According to rSCAN, tetragonal TaNbVO6 (space group P42nm) (no spin) (remark: doubtful: it includes the strain energy of another functional's geometry) has an energy relative to the ferromagnetic start of 914.8 meV per V atom.
At the DFT-PBEsol level, tetragonal ZnB2O4 (space group I4/m) shows a bulk modulus of 59 GPa.
According to SevenNet-l3i5 (machine-learned potential), tetragonal GaIr4Ca2Si3 (space group P-4m2) has a volume of 17.4 Å³ per atom.
According to DFT-PBEsol, RhPd (space group I41/amd) has a volume of 14.1 Å³ per atom.
At the DFT-r2SCAN level, tetragonal TiBa2O3F2 (space group P4/nmm) shows a calculated band gap of 2.67 eV.
According to PET-OMat-S (machine-learned potential), Al4N3P (space group Amm2) (remark: without LO-TO splitting) has a highest zone-center phonon of 649 cm⁻¹.
At the WC level, tetragonal BiAuSr (space group P4/nmm) shows a density of states within about 0.2 eV of the Fermi level of 0.244 states/eV per atom.
According to DFT-r2SCAN, orthorhombic Ni5Co7 (space group Pmm2) (+3% uniaxial strain along [001]) has a density of states within about 0.4 eV of the Fermi level of 0.980 states/eV per atom, a spin polarisation near the Fermi level of -73.71 % and a largest spin moment on one atom of 1.913 μB.
At the HSE12 level, orthorhombic NiInLi2F8 (space group Cmmm) (at 3 GPa) shows a largest spin moment on one atom of 0.913 μB.
At the DD-RSH-CAM level, C48H20I4 (space group P-1) shows a calculated smallest direct gap of 3.433 eV.
According to r2SCAN+rVV10, Hg8Te3Se5 (space group Cm) has a formation energy of -0.15 eV per atom.
According to GFN1-xTB (tight binding), tetragonal TaSi5C6 (space group P-4m2) has a volume of 11.7 Å³ per atom.
When Pb2GeSe4 (I-43d) is measured, the band gap is 1.42 eV (optical). According to DFT-PBEsol, monoclinic Pb2GeSe4 (space group P21/m) has a calculated smallest direct gap of 0.607 eV.
At the PBEsol+SOC level, cubic NiKCl3 (space group Pm-3m) (remark: not the ground state; doubtful) shows a density of states within about 0.2 eV of the Fermi level of 0.327 states/eV per atom.
According to PET-MAD-S 1.6 (machine-learned potential), orthorhombic HfZnCuLiS4 (space group P222) has a volume of 20.4 Å³ per atom.
According to WC, Ba3GaO (space group Pm-3m) has a volume of 30.8 Å³ per atom.
According to DFT-PBEsol, orthorhombic RuTi (space group Imma) has a density of states within about 0.2 eV of the Fermi level of 0.761 states/eV per atom and a mean Fermi velocity of 4.069 10⁵ m/s.
According to HSE06+D3(BJ), monoclinic C6H4Br2O2Se (space group Pc) has a calculated band gap of 4.03 eV.
At the DFT (LDA) level, hexagonal CSe2 (space group P63/mmc) shows a density of states within about 0.2 eV of the Fermi level of 0.574 states/eV per atom and an energy relative to the Cmce structure of 660.6 meV/atom.
According to DFT-r2SCAN, tetragonal Ag2CoY3 (space group P4/mmm) has a transverse speed of sound in a polycrystal of 2.274 km/s and an elastic Debye temperature of 268.3 K.
According to HISS, tetragonal UNCl (space group P4/nmm) (+3% uniaxial strain along [001]) has a magnetic moment of 0.67 μB per atom.
According to PET-OMat-S (machine-learned potential), cubic PbCuAgY (space group F-43m) has a volume of 21.3 Å³ per atom.
At the vdW-DF-C09 level, monoclinic AsOFCl2 (space group P21/c) shows an electron effective mass of 1.28 electron masses.
At the MACE-MPA-0 (machine-learned potential) level, orthorhombic Ga2Ni2Sr (space group Fddd) (remark: without LO-TO splitting) shows a highest zone-center phonon of 231 cm⁻¹.
At the DFT-PBEsol level, cubic TlBiF6 (space group Fm-3m) (-2.4% uniaxial strain along [001]) shows an electron effective mass of 0.40 electron masses.
According to DFT-HSE06, trigonal Mn6CO2 (space group P-31m) (at 10 GPa) (remark: doubtful) has a volume of 12.5 Å³ per atom.
According to SevenNet-0 (machine-learned potential), HfNiGa2 (space group Cmcm) has a formation energy of -0.55 eV per atom.
At the MACE-MPA-0 (machine-learned potential) level, tetragonal SnAu3 (space group I4/mmm) (remark: without LO-TO splitting) shows a highest zone-center phonon of 106 cm⁻¹.
At the SevenNet-l3i5 (machine-learned potential) level, cubic Cu3CdO4 (space group Pm-3n) shows a bulk modulus of 161 GPa.
At the r2SCAN+rVV10 level, hexagonal PbZr4C2Se (space group P-6m2) shows a calculated band gap of 0.00 eV.
Experimentally, unstrained Ni3Sn (Pm-3m) has a volume of 13.03 Å³/atom (diffraction). At the DFT-PBEsol level, L12 Ni3Sn (space group Pm-3m) (+2.4% uniaxial strain along [001]) shows a volume of 12.5 Å³ per atom.
In experiments on RuO2 (P42/mnm), a = 4.49, c = 3.106 Å and the density is 7.06 g/cm³. According to DFT-r2SCAN, tetragonal RuO2 (space group P42/mnm) has a lattice constant a of 4.483 Å, a lattice constant c of 3.113 Å, a density of 7.064 g/cm³ and a mean distance to the nearest neighbour of 1.936 Å.